Computed values

Ba4 Ge3 O10 in I4/mmm
functional: LC-ωPBE
computed smallest direct gap: 7.723 eV

As1 Ga2 In2 Sb3 in P3m1
functional: PET-MAD-S 1.6 (machine-learned potential)
volume: 30.4 Å³/atom

I4 K2 Se1 in I4/mmm
functional: LDA
static dielectric constant: 8.9

Ga7 P5 Sb2 in R3m
functional: PBEsol
elastic constant C44: 37.21 GPa
Poisson's ratio (Hill average): 0.261
Vickers hardness (empirical estimate): 6.037 GPa
longitudinal speed of sound in a polycrystal: 5.130 km/s
transverse speed of sound in a polycrystal: 2.916 km/s
elastic Debye temperature: 342.6 K

CaYZn2Ge2 in P-3m1, on the lattice of CaYCu2Ge2
functional: r2SCAN
remark: doubtful: it relaxed to a cell whose proportions differ from the given one's by over 8%
density of states within about 0.2 eV of the Fermi level: 0.327 states/eV per atom

Al1 P2 Tl1 in I$\bar{4}$2d
functional: PBEsol
lowest optical phonon at the zone centre (negative if imaginary): 52.73 cm⁻¹

Be3 Cd1 Te4 in Cm
functional: PET-OMAD-S (machine-learned potential)
bulk modulus: 53 GPa

Al1 Cu1 in P6/mmm
functional: r2SCAN
density of states within about 0.2 eV of the Fermi level: 0.268 states/eV per atom

InP in P42/mnm
functional: PBEsol
energy relative to the zinc blende structure: 69.03 meV/atom

Ba2LaNbO6 in I4/m, -0.8% uniaxial strain along [100]
functional: PBEsol
volume: 15.8 Å³/atom
measured: unstrained Ba2LaNbO6 (C2/m): volume = 16.10 Å³/atom (diffraction)

Ge3 Mo1 Si1 W1 in Cm
functional: PBEsol
lowest optical phonon at the zone centre (negative if imaginary): 125.7 cm⁻¹

Al1 As4 Ga2 In1 in Pmm2, -0.8% biaxial strain in the (001) plane
functional: PBEsol
volume: 23.8 Å³/atom

In3 S1 Se1 Te1 in P3m1
functional: r2SCAN
volume: 26.4 Å³/atom

Ni2 Sb1 Zn1 in Fm$\bar{3}$m
functional: MACE-MPA-0 (machine-learned potential)
remark: without LO-TO splitting
highest zone-center phonon: 144 cm-1

Ag1 C4 Ga1 N2 P2 in Cmm2
functional: PBEsol
remark: without LO-TO splitting
highest zone-center phonon: 2237 cm-1

Mg5 S2 Te3 in I$\bar{4}$m2
functional: HSE06
computed band gap: 3.12 eV